Calculated properties

[rVV10] C16H11ClO (P1), +2.25% uniaxial strain along [010]: volume per atom = 9.9 Å^3/atom; vs lab value: unstrained C16H11ClO (P1): volume = 10.22 Å³/atom (100 K, diffraction)